Calculated properties

monoclinic Mo2Te3Se (P21/m, monoclinic) / G0W0@r2SCAN, before the exciton / calculated fundamental gap from G0W0 without electron–hole interaction: 0.96 eV
tetragonal Nb2Tc (I4/mmm, tetragonal) / DFT-r2SCAN / V/N: 16.7 Å3/atom
triclinic Sr3Ga4O9 (P-1, triclinic) / QSGW / smallest direct gap from quasiparticle self-consistent GW: 7.19 eV
Be26PdSe27 (F-43m) / HSEsol (remark: the magnetic order is undecided) / magnetic moment: 0.04 Bohr magnetons per atom
hexagonal InAlO3 (P63/mmc, hexagonal) / DFT-r2SCAN / self-trapped hole (STH) level above Ev: 1.80 eV / EST (hole): 0.682 eV
tetragonal Zr4Cu3 (I4/mmm, tetragonal), (100) face / DFT-r2SCAN / surface energy per unit area: 1.93 J/m²
Cs8Cd8MnIn7F48 (P-1) / DFT-r2SCAN (remark: the magnetic order is undecided) / largest atomic magnetic moment: 3.26 μ_B / magnetization: 0.04 T / energy change from FM to the most stable non-FM ordering: 0.0 meV per magnetic atom
dehydroxylated pyrophyllite (Al2Si4O11) (P-1), interstitial Zn / the study of a defect (r2SCAN+rVV10, against HSE06's band edges) / ΔEf of the defect at midgap under optimal growth conditions for its formation: 2.54 eV / interstitial formation energy at mid-gap (elemental reference): 2.54 eV
monoclinic niobium ditelluride (C2/m, monoclinic), (001) face, slab: large / RPBE / H adsorption energy (RPBE): 0.40 eV / Cl adsorption energy (RPBE): 0.07 eV / RPBE adsorption energy difference E_ads(H) − E_ads(Cl): 0.33 eV
tetragonal Y4Fe3Al16 (P4/mmm, tetragonal) / DFT-r2SCAN / crystal density: 3.88 g/cm3 / ΔE vs. competing phases: 46 meV atom⁻¹ / cohesive energy per atom: 4.21 eV/atom / density of states at the Fermi energy: 0.32 per eV per atom
triclinic La7InNb24O72 (P1, triclinic) / DFT-r2SCAN / magnetic moment: 0.00 Bohr magnetons per atom
monoclinic CdGeSbP (Cc, monoclinic) / DFT-HSE06 / calculated E_gap: 0.79 eV
Cu3InO6 (R-3) / DFT-r2SCAN / magnetic moment: 0.00 Bohr magnetons per atom
Ba4Ni2Zn (P-3m1) / DFT-PBEsol / shear modulus: 10 GPa / elastic modulus: 26 GPa
tetragonal Ta3W2 (I4/mmm, tetragonal) / r2SCAN+rVV10 / crystal density: 17.89 g/cm3 / ΔE vs. competing phases: 4 meV atom⁻¹ / cohesive energy per atom: 8.39 eV/atom / density of states at the Fermi energy: 0.85 per eV per atom
rhombohedral CdAlSbS (R3m, rhombohedral), Si incorporated on the Al sublattice (SiAl) / the study of a defect (r2SCAN+rVV10, against HSE06's band edges) / ΔEf of the defect at midgap under optimal growth conditions for its formation: 0.72 eV
Ba2LaCu4O8 (Cmmm) / DFT-r2SCAN / enthalpy of formation: -1.87 eV/atom
SiS4O14 (P21/c) / DFT-r2SCAN / crystal density: 2.01 g/cm3 / ΔE vs. competing phases: 37 meV atom⁻¹ / cohesive energy per atom: 4.36 eV/atom
Ag3AsS4 (Pmn21) / DFT-r2SCAN / bulk modulus B: 47 GPa
rhombohedral TlAgO2 (R-3m, rhombohedral), (01-12) face / r2SCAN+rVV10 / surface energy per unit area: 0.69 J/m²
triclinic strontium germanate (P-1, triclinic) / DFT-HSE06 / calculated direct gap Eg^dir: 5.25 eV; vs expt.: SrGeO3 (cubic perovskite, Pm-3m): smallest direct gap = 3.5 eV
beta-LiAl (Fd-3m), (111) surface / DFT-r2SCAN / surface energy per unit area: 0.74 J/m²
tetragonal Rb2MgI4 (I4/mmm, tetragonal), start: r²SCAN / GW (G0W0@r2SCAN) / calculated E_gap: 5.09 eV
cubic VIn31P32 (P-43m, cubic) / r2SCAN+rVV10 / V/N: 25.3 Å3/atom